DFT results

LaGaSi2 (P-3m1)
functional: PET-MAD-S 1.6 (machine-learned potential)
stiffness matrix element C11: 110.8 GPa
stiffness matrix element C12: 41.72 GPa
stiffness matrix element C13: 51.81 GPa
stiffness matrix element C33: 109.5 GPa
stiffness matrix element C44: -44.59 GPa

Ca2BiSbO6 (R-3, rhombohedral)
functional: GGA-PBEsol
lowest q = 0 optical phonon frequency ν_opt (minus sign if imaginary): 120.5 cm-1
mean clamped-ion dielectric constant: 4.992
long-wavelength refractive index n∞ averaged over polarisation directions: 2.234
birefringence Δn (ne − no): -0.117

TiP-type ZrAs (P63/mmc, hexagonal)
functional: r²SCAN
electrical resistivity at 300 K: 37 μΩ cm
observed: resistivity 393 μΩ cm (powder, 300 K, four-lead)

B2PSb (R3m), at 8 GPa
functional: GGA-PBEsol
lowest q = 0 optical phonon frequency ν_opt (minus sign if imaginary): 140.7 cm-1
Tr(κL)/3 at 300 K: 208.3 W/mK
κph(300 K) perpendicular to the c axis: 229.1 W/mK
phonon thermal conductivity along the c-axis at 300 K: 166.7 W/mK
mean phonon thermal conductivity κph at 300 K, excluding phonon-isotope scattering: 265.2 W/mK